Calculated properties

| crystal | space group | system | functional | calculated bandgap [eV] | experiment |
|---|---|---|---|---|---|
| epsilon-GaTe | P-6m2 | - | revPBE+D3 | 0.33 | GaTe (C2/m): band gap = 1.66 eV (298 K) |
| rock salt CsF | Fm-3m | - | GW (G0W0 from PBE) | 8.16 | band gap = 9.9 eV |
| WZ AlAs | - | - | PBE+D3(BJ) | 1.71 | AlAs (F-43m): band gap = 2.2 eV (0 K) |
| zinc-blende CdS | F-43m | at 6 GPa | GW (G0W0 from PBE) | 2.36 | CdS (sphalerite, F-43m) at ambient pressure: band gap = 2.42 eV (298 K) |
| ordered Pt2Ge0.25Si0.75 | P2/m | (001)-plane biaxial strain: +1%, cell clamped out of plane | PBEsol | 0.00 | - |
| As2Ge2STe4 | R3m | - | rev-vdW-DF2 | 0.32 | - |
| tin lead germanide (SnPbGe2) | R3m | +0.5% [0001] uniaxial strain | revPBE | 0.00 | - |
| bismuth scandium oxide (BiScO3) | R3m | lattice fixed to that of BiRuO3 | r2SCAN | 3.09 | - |
| ordered Si0.125Ge0.875 | Amm2 | +2% [010] uniaxial strain | PBE | 0.00 | - |
| alpha-quartz SiO2 | P3221 | +2% uniaxial strain along [0001] | HSE06@PBE | 7.62 | unstrained SiO2 (quartz, P3121): band gap = 9.0 eV (approximate) |
| Al2AsBi | R3m | - | revPBE | 0.00 | - |
| Bi2RuFeO6 | C2/m | at 3 GPa | HSE06 | 0.00 | - |
| zinc tin oxide (ZnSnO2) | P4mm | - | rev-vdW-DF2 | 1.51 | - |
| C2HfSi | P6_3mc | at 10 GPa | LDA | 0.92 | - |
| LuNbO4 | P-4m2 | - | PBE | 1.47 | - |
| ordered InP0.25As0.25Sb0.5 | R3m | -1% equibiaxial strain in (0001) | PBEsol | 0.00 | - |